Calculated properties

Task: estimate the HSE06@PBE result for Al2SeS [R3m] (on the lattice of Ga2SeS).
Answer: computed E<sub>g</sub> 1.88 eV

Q: What does LAK give for WCu [P4/nmm, No. 129]?
A: The computed E<sub>g</sub> is 0.00 eV.

Task: estimate the LDA result for B2 CsCl.
Answer: computed E<sub>g</sub> 4.99 eV
When CsCl (Pm-3m) is measured, the band gap is 8.3 eV.

Task: estimate the AM05 result for Co<sub>3</sub>Si<sub>2</sub> [P-6m2, No. 187] (keeping the Ru<sub>3</sub>Si<sub>2</sub> lattice).
Answer: computed E<sub>g</sub> 0.00 eV

Task: estimate the HSE06@PBE result for K2AgBiI6 [Fm-3m].
Answer: computed E<sub>g</sub> 1.28 eV

Task: estimate the LDA+SOC result for HfMo<sub>3</sub>N<sub>4</sub> [P-3m1, No. 164] (under biaxial strain of -4.5% in the (0001) plane).
Answer: computed E<sub>g</sub> 0.00 eV

Task: estimate the PBEsol0 result for CaCd<sub>2</sub>As<sub>2</sub> [P-3m1, No. 164].
Answer: computed E<sub>g</sub> 1.56 eV

Q: What does HSE06 give for PbSnSTe [C2/m, No. 12] (+1% strain applied along the [010] axis)?
A: The computed E<sub>g</sub> is 0.45 eV.

Q: What does GFN1-xTB (tight binding) give for Ge<sub>3</sub>Si<sub>13</sub> [Cm, No. 8] (uniaxial ε_[100] = +2%, ε<sub>⊥</sub> = 0)?
A: The computed E<sub>g</sub> is 0.39 eV.

Q: What does optB88-vdW give for WZrTe<sub>4</sub> [P2<sub>1</sub>/m, No. 11] (keeping the WMoTe<sub>4</sub> lattice)?
A: The computed E<sub>g</sub> is 0.00 eV.

Task: estimate the WC result for BiSbSe<sub>3</sub> [Cc, No. 9].
Answer: computed E<sub>g</sub> 0.22 eV

Task: estimate the HSE06@PBE result for SnGeSeTe [R3m] (+3% uniaxial strain along [0001]).
Answer: computed E<sub>g</sub> 0.66 eV

Q: What does SCAN give for MgO [Fm-3m, No. 225]?
A: The computed E<sub>g</sub> is 5.57 eV.
As measured, it has a band gap of 7.8 eV.

Task: estimate the PBE result for α-AlF3 [R-3c].
Answer: computed E<sub>g</sub> 7.45 eV
In the lab, AlF3 (R-3c) shows a band gap of 11.0 eV (approximate value).

Q: What does HSE06 give for NaBiHf2O6 [R3]?
A: The computed E<sub>g</sub> is 4.45 eV.

Q: What does GLLB-SC give for PbZrO<sub>3</sub> [Amm2, No. 38] ((010) biaxial strain, ε<sub>∥</sub> = +1%, ε<sub>⊥</sub> = 0)?
A: The computed E<sub>g</sub> is 4.80 eV.

Q: What does HSE06 give for InGaAl₂P₄ [R3m, rhombohedral] (ε_biax = -3% in the (0001) plane, all other strains zero)?
A: The computed E<sub>g</sub> is 1.57 eV.

Q: What does HSE06@PBE give for Rb<sub>3</sub>TaO<sub>8</sub> [I-42m, No. 121]?
A: The computed E<sub>g</sub> is 5.56 eV.

Task: estimate the HSE06@PBE result for an ultrathin sheet of SnSe<sub>2</sub>.
Answer: computed E<sub>g</sub> 1.40 eV

Q: What does PBE give for Li<sub>2</sub>AgAs [Cmcm, No. 63] (remark: doubtful: the gap is so narrow that the bands may be crossed or inverted)?
A: The computed E<sub>g</sub> is 0.09 eV.

Task: estimate the PBE result for GeO<sub>2</sub> [C2/c, No. 15].
Answer: computed E<sub>g</sub> 3.40 eV
In the lab, GeO2 (rutile, P42/mnm) shows a band gap of 4.68 eV (10 K, optical absorption).

Q: What does PBEsol give for SnSiO<sub>4</sub> [Cmmm, No. 65] (-0.8% strain applied along the [100] axis)?
A: The computed E<sub>g</sub> is 2.14 eV.

Q: What does HSE03 give for InTiAs<sub>2</sub> [P3m1, No. 156]?
A: The computed E<sub>g</sub> is 0.00 eV.

Q: What does HSE03 give for TiO2 [Pnma] (+2.25% shear strain between [100] and [010])?
A: The computed E<sub>g</sub> is 4.53 eV.
In experiments on unstrained TiO2 (phase not stated), the band gap is 3.1 eV (approximate).